DFT results

Formula  Symmetry  System  Method  Result  lab value
VPt4S6Se4  P3m1, #156  -  rev-vdW-DF2  net spin moment 0.1 μB per atom  -
BaYFe2O5  P4/mmm, #123  -  GGA-PBEsol  volumetric mass density 6.446 g/cm^3; nearest-neighbor distance averaged over all atoms 2.082 Å; cell parameter a 3.849 Å; c-axis lattice parameter 7.265 Å; average nearest-neighbor distance at the 8-coordinate Y site 2.390 Å  a = 3.925, c = 7.568 Å (diffraction)
NbIr2Al  Fm-3m  -  vdW-DF-C09  average DOS within approximately ±0.2 eV of the Fermi level 1.436 states/eV per atom; ⟨vF⟩ 2.307 10⁵ m/s  -
Ba2Os2O7  Fd-3m, #227  -  r²SCAN  volume 14 A^3/atom  -
Zn4SbP3Br4  Cm, #8  -  r2SCAN+D3(BJ)  formation energy from the elements -0.7 eV/atom  -
Cr5W2  I4/mmm, #139  -  PET-OMat-S (machine-learned potential)  B0 213 GPa  -
LaPt  P63/mmc, #194  -  r2SCAN+rVV10  formation energy from the elements -1.2 eV/atom  LaPt (Cmcm): formation enthalpy -199 kJ/mol, or -1.03 eV/atom (298 K, high temperature calorimetry)
Ta5Nb3Mn4In4  I4mm  -  rSCAN  average DOS within approximately ±0.4 eV of the Fermi level 0.643 states/eV per atom  -
UBi2O6  P-3m1, #164  -  HISS  calculated bandgap 3.3 eV  -
niobia (Nb2O5)  P-1, #2  -  r2SCAN+D3(BJ)  calculated minimum direct band gap 3.399 eV  Nb2O5 (orthorhombic, Pbam): band gap 3.5 eV
Mo3Rh  Pm-3n  -  MS-B86bl  volume 15 A^3/atom  -
Al6N5Sb  R3, #146  -  HSE  B0 152 GPa  -
WIr3Co2  C2/m, #12  -2.25% [001] uniaxial strain  BEEF-vdW  net spin moment 0.4 μB per atom  -
Mn4Cu3Al  Immm, #71  under 12 GPa pressure  GGA-PBEsol  volume 11 A^3/atom  -
Rh6Pt  C2/m, #12  -  OFR2  average DOS within approximately ±0.2 eV of the Fermi level 1.403 states/eV per atom  -
TiCu2Al5  I4/mmm, #139  -  r²SCAN  average DOS within approximately ±0.2 eV of the Fermi level 0.334 states/eV per atom; polycrystalline shear modulus in the Voigt-Reuss-Hill approximation 73.72 GPa; polycrystalline Young's modulus (Hill) 184.7 GPa; elastic constant C11 224.2 GPa; elastic constant C12 49.42 GPa; elastic constant C13 100.9 GPa  -